First-principles data

- Ir2ZnAl [P4/mmm]: DFT (PBEsol) volume per atom 13.3 Å³ per atom
- Au₂Ag₃Zn₆, (001) slab, film thickness ~10 Å, plane indexed on the ordered lattice, Cu replacing the outermost Au atoms: DFT (PBEsol) (remark: doubtful) near-Fermi-level density of states (DOS, window half-width ≈ 0.2 eV) 0.341 states/eV per atom
- orthorhombic copper(I) dicyanamide (CuC₂N₃) [No. 63]: HSE06+D3 unit-cell edge length a 3.577 Å, lattice constant b 6.207 Å, c-axis lattice parameter 15.65 Å [measured: a = 3.563, b = 6.111, c = 15.259 Å (293 K, powder X-ray diffraction, on the paper's own axes)]
- PbSb2O6-type manganese(II) antimonate, bismuth-for-antimony substitution, 8.33% Bi doping: hybrid DFT (HSE06) computed widest band gap in the vicinity of the Fermi level 2.305 eV, computed ε(lowest unoccupied) − ε(highest occupied) 2.305 eV, cell spin magnetic moment 30 μB, highest spin moment of any atom 4.538 μB [measured: MnSb2O6 (P321): band gap 1.78 eV (nanostructure, photoacoustic spectroscopy)]